Computed values

crystal; space group; case; theory; remark; result; experiment
chalcopyrite InGaP₂; No. 122; under biaxial strain of +1.5% in the (001) plane; GGA-PBEsol; -; "energy relative to the unstrained cell 3.326 meV/atom; mean in-plane stress, positive in tension 1.594 GPa"; -
Mg14CuMnO16; P4/mmm; -; r²SCAN; -; "density of states within about 0.4 eV of the Fermi level 0.067 states/eV per atom; spin polarisation near the Fermi level 1.76 %; largest spin moment on one atom 3.864 μB"; -
hexagonal Co-Cu compound CoCu; No. 187; -; r²SCAN; -; net magnetic moment 0.91 μB per atom; -
rhombohedral InBPSb; No. 160; -; r²SCAN; -; "transverse speed of sound in a polycrystal 3.052 km/s; elastic Debye temperature 359.9 K"; -
tetragonal Cd₂SSe; No. 123; uniaxial strain ε = +1.6% along [001]; GGA-PBEsol; -; "energy relative to the unstrained cell 1.576 meV/atom; uniaxial stress, positive in tension 1.648 GPa"; -
AlN (aluminum nitride); -; under biaxial strain of +1.6% in the (11-20) plane; PBE0@PBE; -; calculated band gap 6.00 eV; unstrained AlN (2H, P63mc): band gap = 6.2 eV (300 K)
orthorhombic lanthanum tantalate; -; under biaxial strain of -2.4% in the (001) plane; MACE-MPA-0 (machine-learned potential); -; "energy relative to the unstrained cell 10.56 meV/atom; mean in-plane stress, positive in tension -4.969 GPa"; -
monoclinic Ge₄SSe₃; No. 8; -; GGA-PBE; doubtful: the k-points may have missed a band edge, or a crossing of bands; calculated band gap 0.96 eV; GeS0.25Se0.75 (alloy, Pnma): band gap = 1.27 eV (nanostructure, diffuse reflectance)